crystal  symmetry  system  observed  functional  remark  result
Rb4PtAsP  C2/m  -  -  mTASK  -  calculated E_gap 0.00 eV
ordered Mg0.5Zn0.5Si0.5Ge0.5O3  Cm  -  -  RPA@r²SCAN  -  formation energy from the elements -2.27 eV per atom
FeIr2Pt  I-4m2  (100)-oriented surface, 7.6 Å film  -  GGA-PBEsol  -  magnetic moment per atom 0.86 μB per atom
Ti4IrRh  P4/mmm  -  -  GGA-PBEsol  without LO-TO splitting  top zone-centre optical mode 355 cm-1
Nb4Mo5  I4/mmm  Hf_Nb center, 1 in 12  -  r2SCAN meta-GGA  -  average DOS within approximately ±0.4 eV of the Fermi level 0.615 states/eV per atom
TaNbCAs  P-3m1  Ge_As center, 1 in 8  -  HSE06 hybrid DFT  -  substitutional energy 0.62 eV
AgGaTe2  P-4m2  -  AgGaTe2 (I-42d): volume 29.51 Å³/atom (diffraction)  PET-MAD-S 1.6 (machine-learned potential)  -  volume 30.8 A^3/atom
A15 Ta3Sn  -  Ru_Sn center, 1 in 8  -  PET-OMat-S (machine-learned potential)  -  substitutional energy -0.56 eV
ordered Rb1.5K0.5SnI6  P1  -  -  GGA-PBEsol  -  calculated E_gap 0.71 eV
FePdNi2Pt  P1  -  -  r2SCAN meta-GGA  -  volume 12.9 A^3/atom
Fr2VOF5  I4mm  -  -  GGA-PBEsol  -  polycrystalline shear modulus in the Voigt-Reuss-Hill approximation 5.74 GPa; Hill Young's modulus EH 15.41 GPa; elastic stiffness coefficient c11 24.29 GPa; elastic stiffness coefficient c12 12.64 GPa; elastic stiffness coefficient c13 12.67 GPa
MgCuP  P4/nmm  (001)-oriented surface, 12.2 Å film  -  DFT-LDA  doubtful: the gap is so narrow that the bands may be crossed or inverted  calculated E_gap 0.07 eV
SrRhF6  R-3m  (11-20) surface, 7.2 Å film  -  CHGNet 0.3.0 (machine-learned potential)  -  surface formation energy 0.05 J m-2
Ag6GeSO8  I4_1/amd  -  -  HSE06 hybrid DFT  doubtful: it includes the strain energy of another functional's geometry  formation energy from the elements -0.81 eV per atom
TaGe  P213  (001) surface, 7.6 Å film  -  HSE12  doubtful: it includes the strain energy of another functional's geometry  surface formation energy 2.18 J m-2
Hf2TiNi2  Immm  (001)-oriented surface, 8.4 Å film  -  r2SCAN meta-GGA  -  vacuum work function 3.26 eV